| Crystal | Space group | Case | Theory | Remark | Result | experiment |
|---|---|---|---|---|---|---|
| YGa2Sb | P4/mmm | neutral H interstitial, 32-atom cell, from the pure elements | r²SCAN-L | doubtful: it includes the strain energy of another functional's geometry | defect formation energy 1.1 eV | - |
| CaMg8Rh4 | I4/mmm | - | PET-MAD-S 1.6 (machine-learned potential) | - | shear modulus (Hill average) 35.96 GPa; Young's modulus (Hill average) 92.71 GPa; elastic constant C11 148.6 GPa; elastic constant C12 40.72 GPa; elastic constant C13 27.87 GPa; elastic constant C33 168.8 GPa | - |
| Sc3Zr | C2/m | Ti at the Sc position (site 1 of 3), sublattice concentration 1/24 | HSE03+SOC | - | density of states within about 0.4 eV of the Fermi level 1.290 states/eV per atom | - |
| AgInSeTe | R3m | (11-20) surface, 4.4 Å film | DFT-PBEsol | - | ionization energy 5.6 eV | - |
| 1T-platinum disulfide | - | Ti at the Pt position, sublattice concentration 1/9 | r²SCAN+D3(BJ) | - | calculated widest gap near the Fermi level 0.726 eV; calculated gap between filled and empty levels 0.726 eV | undoped PtS2 (P-3m1): band gap = 0.95 eV (layer-type structure) |
| Ba2YMoO6(110) slab | Fm-3m | 11.8-Å-thick slab | hybrid DFT (HSE06) | - | density of states within about 0.2 eV of the Fermi level 0.356 states/eV per atom | - |
| In7P5As2 | I-4m2 | Pb at the In position (site 2 of 4), sublattice concentration 1/14 | DFT (LDA) | - | calculated gap between filled and empty levels 0.000 eV | - |
| Y16Sc3Al5O36 | P1 | - | DFT-PBEsol | - | transverse speed of sound in a polycrystal 3.594 km/s; elastic Debye temperature 498.4 K | - |
| V5B2Ge | I4/mcm | neutral native B interstitial, supercell of 32 atoms | SOGGA11 | - | density of states within about 0.4 eV of the Fermi level 0.445 states/eV per atom | - |
| CaNi2In2 | I4/mmm | - | HISS | - | calculated band gap 0.0 eV | - |
| CaAgZnSi2 | I-4m2 | neutral Ag vacancy, 25-atom supercell, elemental reference states | DFT (r2SCAN) | - | defect formation energy 0.9 eV | - |
| CsTcCl6 | R-3m | - | BLYP | doubtful: the average over energy may be far from the value at the Fermi level itself, and can even change the other way | density of states within about 0.4 eV of the Fermi level 0.981 states/eV per atom | - |
| PbMn2Cl6(10-11) slab | P-31m | 12.4-Å-thick slab | SOGGA | - | ionization energy 5.9 eV | - |
| BaNi3Ge2 | P63/mmc | Ga at the Ge position, sublattice concentration 1/12 | r²SCAN+SOC | doubtful: it includes the strain energy of another functional's geometry | substitution energy 0.3 eV | - |
| FePt2Au(11-20) slab | R-3m | 4.1-Å-thick slab | HSE12s | doubtful: it includes the strain energy of another functional's geometry | surface energy 1.5 J/m2 | - |
| YMn2Si2(100) slab | I4/mmm | 3.8-Å-thick slab | optB86b-vdW | doubtful: it includes the strain energy of another functional's geometry | surface energy 2.3 J/m2 | - |
| In3Ga5P7As | Cm | - | SCAN+rVV10 | - | calculated widest gap near the Fermi level 1.173 eV; calculated gap between filled and empty levels 1.173 eV | - |
| Ba3Sr3Ca | P63/m | - | DFT (r2SCAN) | - | lattice constant a 11.52 Å; lattice constant c 7.107 Å; density 2.908 g/cm³; mean distance to the nearest neighbour 4.218 Å; shortest distance between two atoms 4.218 Å | - |
| YIr6Ge3Si | P-6m2 | neutral Ir vacancy (12-fold site), supercell of 33 atoms | optB88-vdW | - | density of states within about 0.4 eV of the Fermi level 0.375 states/eV per atom | - |
| fergusonite yttrium niobate | C2/c | Cd at the Y position, sublattice concentration 1/4 | DFT (r2SCAN) | - | substitution energy 9.4 eV | - |
| Zr3MnAl3Si2 | P-62m | (10-10) surface, 17.0 Å film | hybrid DFT (HSE06) | - | work function 3.6 eV | - |
| Y2Ir4GeSi3 | P-4m2 | - | r²SCAN+SOC | - | density of states within about 0.4 eV of the Fermi level 0.420 states/eV per atom | - |
| V2MoPd(110) slab | P4/mmm | 4.3-Å-thick slab | r²SCAN+SOC | - | work function 4.4 eV | - |
| Hf2InN | P63/mmc | - | DFT (r2SCAN) | - | lattice constant a 3.232 Å; lattice constant c 14.80 Å | c = 14.74 Å (Cr2AlC type) |
| NpAl3 | Pm-3m | - | r²SCANh | - | calculated widest gap near the Fermi level 0.535 eV; calculated gap between filled and empty levels 0.535 eV; largest spin moment on one atom 3.792 μB | ordered moment = 1.3 μB (polycrystal, for Np, neutron diffraction and 237Np Mössbauer spectroscopy) |
| IrIn6 | P4/mmm | - | HSE12s | - | density of states within about 0.4 eV of the Fermi level 0.398 states/eV per atom | - |
| Ba2Au4Sn3Sb | C222 | K at the Ba position, sublattice concentration 1/6 | DFT-PBEsol | - | density of states within about 0.4 eV of the Fermi level 0.460 states/eV per atom | - |
| RuIr | Pmma | (001) surface, 14.1 Å film | hybrid DFT (HSE06) | - | work function 5.3 eV | - |
| KSrBr3 | Cmcm | - | SevenNet-l3i5 (machine-learned potential) | - | volume 37 Å³/atom | - |
| Hf3CrAl2C2 | P3m1 | neutral N interstitial defect, supercell of 32 atoms | HISS | - | net spin moment of the cell 8.266 μB; largest spin moment on one atom 2.521 μB | - |
| CePtZn | Pnma | - | PET-OMat-S (machine-learned potential) | - | volume 20 Å³/atom | - |
| HfSbSe4 | C2/m | sheet, 1 layer | r²SCAN+D3(BJ) | - | cleavage energy 0.3 J/m2 | - |